First-principles data

According to HISS, delafossite AgInO2 [R-3m] has a calculated largest spacing between adjacent energy levels near the Fermi level of 2.446 eV and a calculated energy separation between the highest filled and lowest empty states of 2.446 eV. In the lab, it shows an optical gap of 2.1 eV (from a Tauc plot, at an unstated temperature, by diffuse reflectance, on a powder). According to LDA, a neutral S vacancy (site 8 of 8) in MgCd4Zn3S8 [Cm] (32-atom cell, from the pure elements) (remark: doubtful: it includes the strain energy of another functional's geometry) has a formation energy of 3.24 eV. At the GGA-PBEsol level, the (110) surface of Hf2ZrC3 [I4/mmm] (4.6 Å film) (remark: doubtful) shows a work function Φ of 3.14 eV. According to rSCAN, PbCdSe2 [P63mc] has a direction-averaged hole mass mh (harmonic mean) of 1.263 m₀. According to PET-OMAD-S (machine-learned potential), the (010) orthorhombic AlIrLa surface [Pnma] (thickness t = 6.4 Å) has a specific surface energy of 1.24 J m⁻². According to r²SCAN, a (100)-cut slab of Al₃MoTi₂ (slab thickness of about 8 Å, indexed in the ordered cell, Al atoms nearest the surface replaced with Ge) has a density of states within about 0.2 eV of the Fermi energy of 0.610 states/eV per atom. At the PBEsol+DMFT level, NiSeS [R-3m] shows a maximum long-time d-shell magnetic moment in the paramagnetic phase of 0.118 μ_B, a maximum instantaneous local moment of a d shell of 1.095 μ_B and a mass enhancement m*/m of 1.235. According to rVV10, V_Zn⁰ (site 1 of 2) in monoclinic CdO₄SnZn₂ [Pm] (32-atom supercell) (remark: doubtful: a label or description may not fit the structure that was computed) has a calculated largest spacing between adjacent energy levels near the Fermi level of 0.610 eV and a calculated energy separation between the highest filled and lowest empty states of 0.404 eV. According to mBEEF, tetragonal BaO₈SrW₂ [I-4] (remark: doubtful) has a direction-averaged hole mass mh (harmonic mean) of 3.174 m₀. According to r2SCAN+D3(BJ)-ATM, an ultrathin sheet of trigonal GaInSSe [P3m1] (2 monolayers) has a direction-averaged hole mass mh (harmonic mean) of 3.303 m₀. At the GGA-PBEsol level, orthorhombic As₂Sc₇Te₂ [Imm2] (remark: doubtful: the average over energy may be far from the value at the Fermi level itself, and can even change the other way) shows a density of states within about 0.4 eV of the Fermi energy of 1.029 states/eV per atom. At the r²SCAN level, Te_Si⁰ in monoclinic PSiTe₂Y₄ [P2/m] (32-atom supercell) shows an average outward displacement of the defect's nearest neighbors of 0.178 Å and a max. displacement of host atoms of 0.187 Å. At the r2SCAN+rVV10+SOC level, P_S in monoclinic In₃SSe₂ [C2/m] (substitution level 1/6) (remark: doubtful: it includes the strain energy of another functional's geometry) shows a substitution energy of 2.21 eV. According to r²SCAN, V_La⁰ in monoclinic Ag₃Cu₂La₂ [C2/m] (28-atom supercell) has a density of states within about 0.4 eV of the Fermi energy of 0.551 states/eV per atom. According to HSE, V_As⁰ in hexagonal AsHfSbZr [P-6m2] (32-atom supercell) has a density of states within about 0.4 eV of the Fermi energy of 0.394 states/eV per atom. At the GGA-PBEsol level, tetragonal IrMnTi₄ [P4/mmm] shows a min. optical phonon freq. at Γ (imag. as negative) of 85.20 cm^-1.